First-principles data

Formula & Symmetry & Case & observed & Functional & Remark & Result \\
\hline
Sr$_{2}$AlFeO$_{6}$ & P4/mmm & - & - & PET-OMat-S (machine-learned potential) & - & compression modulus 125 GPa \\
CsNaNiF6 & F-43m & - & - & MACE-MPA-0 (machine-learned potential) & without LO-TO splitting & highest phonon wavenumber at q = 0 (without LO–TO splitting) 520 1/cm \\
MoSeS & C2/m & -1% biaxial strain in the (100) plane & - & PBE+D3(BJ) & - & orientationally averaged effective hole mass (harmonic average) 0.902 m₀; strain energy 3.143 meV per atom; average in-plane stress (tensile positive) -2.572 GPa \\
Nb$_{4}$AlC$_{3}$ MAX phase & - & -0.75% (11$\bar{2}$0) biaxial strain & - & DFT-r2SCAN & - & DOS near E$_{F}$ (about ±0.4 eV) 0.288 states/eV per atom; strain energy 2.235 meV per atom; average in-plane stress (tensile positive) -3.542 GPa \\
dyscrasite (Ag$_{3}$Sb) & Pmm2 & - & - & DFT-r2SCAN & - & DOS near E$_{F}$ (about ±0.2 eV) 0.288 states/eV per atom; Fermi-surface average of v$_{F}$ 8.865 10⁵ m/s \\
BrF$_{3}$ & Cmc2$_{1}$ & uniaxially strained by +2% along [001] & - & DFT-r2SCAN & - & orientationally averaged effective hole mass (harmonic average) 1.853 m₀ \\
ordered W$_{0.375}$Mo$_{0.625}$N & P$\bar{6}$m2 & -2.25% (0001) biaxial strain & - & DFT-r2SCAN & - & cell volume per atom 10 A^3/atom \\
Ba3Au2O6 & I4/mmm & - & - & MACE-MPA-0 (machine-learned potential) & without LO-TO splitting & highest phonon wavenumber at q = 0 (without LO–TO splitting) 515 1/cm \\
ordered PtGe$_{0.5}$Si$_{0.5}$ & P2$_{1}$/m & - & - & DFT-PBEsol & - & DOS near E$_{F}$ (about ±0.2 eV) 0.246 states/eV per atom \\
LiIr & P$\bar{6}$m2 & - & volume 13.36 Å³/atom (diffraction) & revTPSS & - & cell volume per atom 13 A^3/atom \\
ScSb$_{3}$Se$_{2}$Te$_{4}$ & - & sheet, +4.8% in-plane uniaxial strain perpendicular to the shortest lattice vector, other dimensions fixed & - & DFT-PBE & - & strain energy 8.569 meV per atom; 2D uniaxial stress σ (positive in tension) 1.698 N/m \\
Ta3WS8 & Imm2 & -2.4% biaxial strain in the (010) plane & - & PBE+D3(BJ) & - & longest S–neighbour distance in the first coordination sphere 2.445 Å; out-of-plane strain ε$_{⊥}$ for the (010) orientation 0.624 % \\
SrPbZr$_{2}$O$_{6}$ & Pmm2 & in the CaPbZr$_{2}$O$_{6}$ lattice & - & DFT-r2SCAN & - & average distance from each atom to its closest neighbor 2.133 Å; average nearest-neighbor distance at the 4-coordinate Sr site 2.673 Å \\
HfPtSi & Pnma & +1% (001) biaxial strain & unstrained HfPtSi (Pnma): volume 15.91 Å³/atom (diffraction) & PET-OMat-S+D3(BJ) (machine-learned potential) & - & cell volume per atom 16 A^3/atom \\
1T-PtSe2 & P-3m1 & +1.2% biaxial strain in the (0001) plane & unstrained PtSe2 (P-3m1): volume 20.18 Å³/atom (diffraction) & PBE+D3(BJ) & - & cell volume per atom 20 A^3/atom \\
Hf2NbSiO8 & Cmm2 & - & - & DFT-PBE & - & formation energy per atom -3.0 eV per atom \\
InAlSeTe & P3m1 & - & - & rev-vdW-DF2 & - & mass per unit volume 4.746 g/cm^3; average distance from each atom to its closest neighbor 2.663 Å; cell length a 4.054 Å; average nearest-neighbor distance at the 4-coordinate Al site 2.633 Å \\
YScInN$_{3}$ & I4mm & -2% (100) biaxial strain & - & WC & doubtful & electron effective mass m* 0.27 m₀ \\
Cr3Si & Pm-3n & - & - & DFT-r2SCAN & - & DOS near E$_{F}$ (about ±0.2 eV) 0.649 states/eV per atom \\
ordered Ge$_{0.5}$Si$_{0.5}$O$_{2}$ & P2$_{1}$/c & uniaxially strained by +1% along [001] & - & HSE06@PBE & - & calculated minimum direct band gap 4.511 eV \\
ordered MoSe$_{1.5}$Te$_{0.5}$ & Imm2 & +3% (010) biaxial strain & - & MACE-MPA-0+D3(BJ) (machine-learned potential) & - & strain energy 18.56 meV per atom; average in-plane stress (tensile positive) 4.327 GPa \\
MnBiSbTe$_{4}$ & - & sheet, in-plane strain: +3.6%, biaxial & - & PBE+U & - & magnetic moment 0.7 μB per atom \\
Pt3Se4Te2 & C2/m & at 1.5 GPa & - & DFT-PBE & doubtful & DOS near E$_{F}$ (about ±0.2 eV) 0.310 states/eV per atom \\
ordered Li$_{3}$OCl$_{0.5}$Br$_{0.5}$ & P4/mmm & -1% (001) biaxial strain & - & TPSS & - & electron effective mass m* 0.43 m₀ \\